Computed values

According to r2SCAN+rVV10, KMnHO [Pca21] has a cell volume per atom of 15.8 A^3/atom.

At the r²SCAN level, hexagonal CoRe3 [No. 194] shows a cell volume per atom of 13.5 A^3/atom.

Experiment gives BrK (Fm-3m) a volume of 35.69 Å³/atom (diffraction). According to r2SCAN+rVV10, B1 BrK has a cell volume per atom of 35.0 A^3/atom.

At the r2SCAN+U level, monoclinic MnO4V [No. 14] shows a cell volume per atom of 9.6 A^3/atom.